Within r²SCAN, Pb replacing Tl (site 1 of 2) in rhombohedral RbLaTl2I6 (space group R3, no. 146) (1 of 6 replaced) is found to have a lattice constant a of 8.736 Å, a lattice constant c of 22.72 Å, a mean distance from the doped site to its 6 nearest neighbours of 3.261 Å and a change in volume per atom of -1.736 %.

tetragonal Co3Cu (space group P4/mmm, no. 123) was studied in PBEsol, where its lattice constant a equals 2.466 Å and its lattice constant c equals 7.018 Å.

Within r²SCAN, monoclinic VMoSb4 (space group Cm, no. 8) is found to have a lattice constant a of 10.06 Å, a lattice constant b of 3.624 Å and a lattice constant c of 8.108 Å.

Within r²SCAN, Ge replacing Ga (site 2 of 2) in tetragonal Ti12ZnGa3 (space group P4/mmm, no. 123) (1 of 6 replaced) is found to have a lattice constant a of 4.006 Å, a lattice constant c of 15.98 Å, a mean distance from the doped site to its 12 nearest neighbours of 2.822 Å and a change in volume per atom of -0.191 %.

Within r²SCAN, BaMgSi (space group Pnma) is found to have a lattice constant a of 8.226 Å, a lattice constant b of 4.786 Å and a lattice constant c of 8.503 Å.

RbCeS2 (space group R-3m) was studied in PBEsol, where its lattice constant a equals 4.162 Å, its lattice constant c equals 22.68 Å, its density equals 4.241 g/cm³, its mean distance to the nearest neighbour equals 2.951 Å and its mean distance from Ce to its 6 nearest neighbours equals 2.828 Å. In experiments on RbCeS2 (R-3m), a = 4.246, c = 22.8 Å (Guinier powder diffraction).

MgZr6Sn (space group P-6m2) was studied in r²SCAN, where its lattice constant a equals 6.330 Å and its lattice constant c equals 5.167 Å.

Within PBEsol, substitutional vanadium in cubic Fe (space group Fm-3m, no. 225) (1 of 27 replaced) (remark: doubtful) is found to have a lattice constant a of 3.441 Å, a mean distance from the doped site to its 12 nearest neighbours of 2.460 Å and a change in volume per atom of 3.213 %.

Ga substituting for Bi in tetragonal zircon BiVO4 (space group I41/amd) (1 in 6) was studied in HSE06, where its lattice constant a equals 7.378 Å, its lattice constant c equals 6.327 Å and its change in volume per atom equals 0.406 %.

triclinic Ag2F5 (space group P-1, no. 2) was studied in PBEsol, where its lattice constant a equals 5.918 Å, its lattice constant b equals 5.929 Å and its lattice constant c equals 7.445 Å.

Within r2SCAN+rVV10, Fe replacing W (6-fold site) in orthorhombic NbWS3Te (space group Pmm2, no. 25) (12.5% Fe substitution) is found to have a lattice constant a of 3.345 Å, a lattice constant b of 12.88 Å, a lattice constant c of 5.770 Å, a mean distance from the doped site to its 6 nearest neighbours of 2.352 Å and a change in volume per atom of -0.509 %.

O substituting for C in Sc2C (space group P-3m1) (1 in 9) was studied in r²SCAN, where its lattice constant a equals 3.307 Å, its lattice constant c equals 5.600 Å, its mean distance from the doped site to its 6 nearest neighbours equals 2.284 Å and its change in volume per atom equals -2.018 %.

N replacing P in rhombohedral Sc2PAs (space group R-3m, no. 166) (1 of 13 replaced) was studied in r²SCAN, where its lattice constant a equals 3.793 Å, its lattice constant c equals 18.61 Å, its mean distance from the doped site to its 6 nearest neighbours equals 2.455 Å and its change in volume per atom equals -1.639 %.

tetragonal Cs2WClBr5 (space group I4mm, no. 107) was studied in r²SCAN, where its lattice constant a equals 7.578 Å and its lattice constant c equals 10.70 Å.

monoclinic Lu2O3 was studied in HSE06, where its lattice constant a equals 13.79 Å, its lattice constant b equals 3.399 Å and its lattice constant c equals 8.439 Å.

monoclinic Ag2TeS2Se (space group Cc, no. 9) was studied in r²SCAN, where its lattice constant a equals 6.966 Å, its lattice constant b equals 11.78 Å and its lattice constant c equals 8.023 Å.